DFT results

Calculations on monoclinic GaBr2 [No. 12] with PET-OMat-S+D3(BJ) (machine-learned potential) yield a mean atomic volume of 33 Å^3/atom.

Calculations on rhombohedral Sn2Pb3Se2Te3 [No. 160] (-0.8% strain applied along the [1-100] axis) with MACE-MPA-0 (machine-learned potential) yield a lowest Γ-point phonon frequency excluding acoustic modes (imaginary reported as negative) of 26.65 cm^-1.

With DFT-PBEsol, we obtain for trigonal SrZn2As2 [No. 164] (remark: without LO-TO splitting) a maximum zone-center phonon frequency (no LO-TO splitting) of 197 cm^-1.

With DFT-HSE06, we obtain for cubic MoSTe [No. 216] a calculated energy band gap of 0.0 eV.

With DFT-HSE06, we obtain for wurtzite GaAs [P63mc] a mean atomic volume of 23 Å^3/atom. Experiment gives GaAs (F-43m) a volume of 22.59 Å³/atom (diffraction).

Calculations on cubic TlAt [No. 225] with PET-MAD-S 1.6 (machine-learned potential) (remark: without LO-TO splitting) yield a maximum zone-center phonon frequency (no LO-TO splitting) of 38 cm^-1.

With DFT-HSE06, we obtain for LaAgF4 [P4/mmm] a calculated energy band gap of 4.9 eV.

Calculations on tetragonal Al3BN2P2 [No. 115] with r2SCANh yield a calculated energy band gap of 1.2 eV.